Computed values

At the SevenNet-l3i5 (machine-learned potential) level, Pb<sub>2</sub>SnBeTe<sub>4</sub> (C2/m) shows a volume of 31.2 Å³/atom.

At the HSE12s level, Al<sub>4</sub>Co<sub>5</sub> (I4/mmm) (on the lattice of Fe4Co5) shows a calculated band gap of 0.00 eV.

At the SevenNet-0 (machine-learned potential) level, TiCoPtAl (Pmma) (+0.75% uniaxial strain along [010]) shows a volume of 14.1 Å³/atom.

According to DFT (LDA), CaSn<sub>2</sub>Se<sub>3</sub> (Immm) (remark: doubtful: it includes the strain energy of another functional's geometry) has an energy of formation of -0.95 eV/atom.

At the DFT (PBEsol) level, ZrWTi<sub>2</sub>Si<sub>4</sub> (Pmmm) shows an energy of formation of -0.43 eV/atom.

According to SevenNet-l3i5 (machine-learned potential), Ba<sub>2</sub>AgIn<sub>2</sub>O<sub>6</sub> (C2/m) has a volume of 21.1 Å³/atom.

At the MACE-MPA-0 (machine-learned potential) level, Hf<sub>2</sub>Zr<sub>2</sub>C<sub>3</sub>O (R-3m) shows a bulk modulus of 259 GPa.

At the DFT (r2SCAN) level, CdScPS (R3m) (on the lattice of CdInPS) shows an elastic constant C33 of 100.5 GPa, an elastic constant C44 of 11.09 GPa, a Poisson's ratio (Hill average) of 0.398, a longitudinal speed of sound in a polycrystal of 4.799 km/s, a transverse speed of sound in a polycrystal of 1.976 km/s and an elastic Debye temperature of 225.9 K.

According to HSE06+D3(BJ), NbWMoSe<sub>6</sub> (Cm) (-3% biaxial strain in the (010) plane) has a density of states within about 0.2 eV of the Fermi level of 0.324 states/eV per atom.

According to BEEF-vdW, CsIrS2 (P63/mmc) has a mean electron mass of 0.45 m_e.

According to DFT (PBEsol), ordered Ta<sub>0.25</sub>Nb<sub>0.75</sub>P (P2<sub>1</sub>/m) (at 3 GPa) has a volume of 15.7 Å³/atom.

At the DFT (PBEsol) level, Mn<sub>2</sub>FeCo (Imm2) shows a lowest optical phonon at the zone centre (negative if imaginary) of 157.0 cm⁻¹.

According to WC, Pd<sub>6</sub>Si (P4/mmm) has a density of states within about 0.2 eV of the Fermi level of 0.612 states/eV per atom.

At the SG4 level, 36H-SiC (P3m1) shows a calculated band gap of 1.64 eV. Experiment gives SiC (4H, P63mc) a band gap of 3.26 eV (300 K).

At the DFT (LDA) level, NbMo<sub>2</sub>Se<sub>4</sub>Te<sub>2</sub> (P3m1) shows a density of states within about 0.2 eV of the Fermi level of 0.466 states/eV per atom.

At the DFT (PBEsol) level, Na<sub>2</sub>MnS<sub>2</sub> (Ibam) (on the lattice of Na2CoS2) shows a density of states within about 0.2 eV of the Fermi level of 0.299 states/eV per atom, a spin polarisation near the Fermi level of 21.69 %, a shear modulus (Hill average) of 12.46 GPa, a Young's modulus (Hill average) of 34.01 GPa, a largest spin moment on one atom of 3.942 μB and a Poisson's ratio (Hill average) of 0.365.

According to Hartree-Fock, CdHg<sub>3</sub>Zn<sub>4</sub>Se<sub>8</sub> (P3m1) (+0.8% biaxial strain in the (10-10) plane) has a calculated smallest direct gap of 6.401 eV.

According to DFT (PBEsol), Pb<sub>2</sub>SnS<sub>3</sub> (Pmmn) has a volume of 25.1 Å³/atom.

According to DFT (r2SCAN), Y<sub>5</sub>Cu<sub>4</sub>Ga (P4/mmm) (+2.4% uniaxial strain along [001], other dimensions held) (remark: doubtful) has an energy relative to the unstrained cell of 4.674 meV/atom.

According to PET-OMAD-S (machine-learned potential), W<sub>3</sub>Ge<sub>4</sub> (I4/mmm) (remark: without LO-TO splitting) has a top optical phonon of 255 cm-1.

According to DFT (PBEsol), Ag<sub>2</sub>HgGeSeTe<sub>3</sub> (Ama2) has an energy of formation of -0.08 eV/atom.

According to MACE-MPA-0 (machine-learned potential), TaMoFe<sub>4</sub> (P-3m1) (+2.4% biaxial strain in the (0001) plane) has an energy relative to the unstrained cell of 12.48 meV/atom and a mean in-plane stress, positive in tension of 6.242 GPa.

According to TM, ScZrFeGe<sub>2</sub> (C2/m) (remark: doubtful: it includes the strain energy of another functional's geometry) has an energy of formation of -0.77 eV/atom.

At the MACE-MPA-0 (machine-learned potential) level, CdZnGeSe<sub>4</sub> (I-4) (-4.5% biaxial strain in the (001) plane, other dimensions held) shows an energy relative to the unstrained cell of 32.36 meV/atom and a mean in-plane stress, positive in tension of -4.953 GPa.

At the hybrid DFT (HSE06) level, Mg<sub>4</sub>CdHgS<sub>6</sub> (P1) shows a density of 3.534 g/cm³, a mean distance to the nearest neighbour of 2.464 Å, a lattice constant a of 7.022 Å, a lattice constant b of 7.023 Å, a lattice constant c of 7.034 Å and a mean distance from the S site to its 4 nearest neighbours of 2.485 Å.

At the hybrid DFT (HSE06) level, Mn<sub>3</sub>P (I-4) (-1.6% uniaxial strain along [001]) shows a density of states within about 0.4 eV of the Fermi level of 0.302 states/eV per atom, a spin polarisation near the Fermi level of -16.44 % and a largest spin moment on one atom of 3.298 μB.

According to DFT (LDA), Ni<sub>2</sub>Cu<sub>4</sub>Al (C2/m) (remark: doubtful: it includes the strain energy of another functional's geometry) has an energy of formation of -0.14 eV/atom.

According to DFT (PBEsol), ReFeRhGe (F-43m) (remark: doubtful: the cell is unstable against strain in DFT) has an elastic constant C11 of 184.7 GPa, an elastic constant C12 of 280.0 GPa and an elastic constant C44 of 57.54 GPa.

At the MS1 level, BaAl<sub>2</sub>ZrO<sub>6</sub> (R32) shows a hole mass (harmonic mean over directions) of 1.040 m_e.

According to PET-MAD-S 1.6 (machine-learned potential), LaIrAg (Imma) has an energy of formation of -0.38 eV/atom.

According to BLYP, FePt<sub>6</sub>Cu (P4/mmm) has a net moment of 0.52 μB/atom. Measurements on FePt6Cu (alloy, Pm-3m) find a saturation moment per atom of 0.5125 μB (5 K, SQUID magnetization at 5 T).

According to SOGGA, FeCo<sub>2</sub>Pt<sub>5</sub> (Imma) has a density of states within about 0.4 eV of the Fermi level of 1.105 states/eV per atom, a spin polarisation near the Fermi level of -44.66 % and a largest spin moment on one atom of 3.095 μB.